[rev-vdW-DF2] In2B3As5 (Fmm2, No. 42), under 0.5 GPa: cell volume per atom = 20.9 Å^3/atom
[DFT-PBE] Pb5S2Se2Te (I-4m2), at 0.5 GPa: cell volume per atom = 35.7 Å^3/atom
[r²SCAN+rVV10] CsCl-type cobalt monoaluminide: cell volume per atom = 11.2 Å^3/atom
[DFT-r2SCAN] SnSi2Ge3 (Cm, No. 8): cell volume per atom = 23.6 Å^3/atom
[PET-OMat-S (machine-learned potential)] ZnCoPb2S4 (P4/mmm, No. 123), under 1 GPa: cell volume per atom = 25.0 Å^3/atom
[DFT-PBEsol] L10 PdCo: cell volume per atom = 12.7 Å^3/atom
[DFT-PBE] Al10Fe2Tm (Cmcm, No. 63): cell volume per atom = 15.5 Å^3/atom
[PBE+D3(BJ)] Mo2Se3Te (P3m1), -3% biaxial strain in the (0001) plane: cell volume per atom = 19.8 Å^3/atom
[PET-OMAD-S (machine-learned potential)] Ta3Nb3Ge2 (R32), +1.5% uniaxial strain along [0001]: cell volume per atom = 16.8 Å^3/atom
[DFT-PBEsol] Na2PtH6 (Fm-3m), +2% biaxial strain in the (001) plane: cell volume per atom = 10.8 Å^3/atom
[EAM (force field)] Co3Fe4 (R-3m, No. 166), under 2.5 GPa: cell volume per atom = 11.2 Å^3/atom
[DFT-PBEsol] Ni3GeSi2 (P21/m, No. 11): cell volume per atom = 11.8 Å^3/atom
[PET-OMat-S+D3(BJ) (machine-learned potential)] In4Te2SeS (P3m1, No. 156), -0.5% strain applied along the [11-20] axis: cell volume per atom = 31.4 Å^3/atom
[DFT-PBEsol] zirconium(IV) silicate (P2, No. 3): cell volume per atom = 15.7 Å^3/atom; vs experiment: ZrSiO4 (I41/amd): volume 10.94 Å³/atom (diffraction)
[GFN1-xTB (tight binding)] NbMoS4 (Pmma), at 2 GPa: cell volume per atom = 16.3 Å^3/atom
[SevenNet-0 (machine-learned potential)] SnGe2SiO8 (C2, No. 5), biaxially strained by -3% in the (100) plane: cell volume per atom = 15.7 Å^3/atom